| Compound | Space group | Case | experimental value | Method | Result |
|---|---|---|---|---|---|
| CsPbO(CO3) | Pm | - | - | DFT-r2SCAN | crystal density 5.62 g/cc; decomposition energy ΔEd (compound minus competing phases) 62 meV atom⁻¹; cohesive energy of the solid 4.70 eV per atom |
| UCoSi2 | Cmcm | - | - | DFT-r2SCAN | enthalpy of formation -0.58 eV per atom |
| rhombohedral nickel bismuth sulfide Ni3Bi2S2 | R-3m, rhombohedral | - | Ni3Bi2S2 (C2/m): volume 18.28 Å³/atom (diffraction) | DFT-r2SCAN | V/N 21.4 Å3/atom |
| monoclinic YCrSbO6 | C2, monoclinic | double counting: following, kelvin: 600 | - | PBEsol+DMFT at 600 K, paramagnetic | DMFT band gap in the paramagnetic phase 0.3 eV; maximum persistent local magnetic moment along one axis in the paramagnetic state (DMFT) 2.0 μ_B; maximum DMFT instantaneous local moment √⟨m_z²⟩ 2.32 μ_B |